Calculations on Co₂NiSi₆ (space group I4/mmm) ((001) in-plane biaxial strain of +2%) with PBEsol yield a lattice parameter along the a axis of 3.841 angstrom, a unit-cell edge length c of 15.64 angstrom, a calculated density of 4.968 g/cm^3, an average distance from each atom to its closest neighbor of 2.309 angstrom, a minimum first-shell coordination distance d_min of Ni of 2.336 angstrom and a longest Ni bond length in the first coordination shell of 2.336 angstrom.

With PBE, we obtain for ZrTaTi₆Si₈ (space group Pmm2) (remark: doubtful: it includes the strain energy of another functional's geometry) a heat of formation of -0.48 eV per atom.

Calculations on Ru₂B₃C (space group Pmn2₁) with PBE yield a lattice parameter along the a axis of 2.806 angstrom, a lattice constant b of 8.264 angstrom, a unit-cell edge length c of 4.606 angstrom, a calculated density of 7.667 g/cm^3 and an average distance from each atom to its closest neighbor of 1.867 angstrom.

Calculations on NaFeAs₂O₇ (space group C2) with PBE+U yield a net spin moment of 0.00 Bohr magnetons per atom.

With PBEsol, we obtain for InFe₃O₆ (space group R3) ((0001) in-plane biaxial strain of -2%) an average volume per atom of 10.3 Å³/atom.

With PBEsol, we obtain for LaZrNO2 (space group Pmma) a CBM effective mass of 0.49 m₀.

With PW91, we obtain for β-GaN ((110) in-plane biaxial strain of -1.2%) an average volume per atom of 11.9 Å³/atom. Measurements on unstrained GaN (P63mc) find a volume of 11.52 Å³/atom (diffraction).

With PBE, we obtain for InGaAlP3 (space group P3m1) a calculated density of 3.721 g/cm^3, an average distance from each atom to its closest neighbor of 2.411 angstrom, a lattice parameter along the a axis of 3.995 angstrom, a unit-cell edge length c of 9.827 angstrom and a ⟨dNN⟩ (P site, 4-fold coordination) of 2.452 angstrom.

Calculations on InGaO₃ (space group C2/m) (P = 16 GPa) with PBEsol yield an average volume per atom of 10.5 Å³/atom. Experimentally, InGaO3 (P63/mmc) at ambient pressure has a volume of 11.42 Å³/atom (diffraction).

With RPBE+U, we obtain for gamma-CuI (space group F-43m) (+1% biaxial strain in the (111) plane) a theoretical energy band gap of 1.72 eV. Experimentally, unstrained CuI (F-43m) has a band gap of 3.1 eV (approximate value).

With PBE, we obtain for Ba2SrZr3O9 (space group P4/mmm) a calculated density of 5.791 g/cm^3, an average distance from each atom to its closest neighbor of 2.271 angstrom, a lattice parameter along the a axis of 4.209 angstrom, a unit-cell edge length c of 12.63 angstrom and a ⟨dNN⟩ (Zr site, 6-fold coordination) of 2.104 angstrom.

With MACE-MPA-0 (machine-learned potential), we obtain for Ru₃PtNi₃Ge₄ (space group P3m1) a heat of formation of -0.16 eV per atom.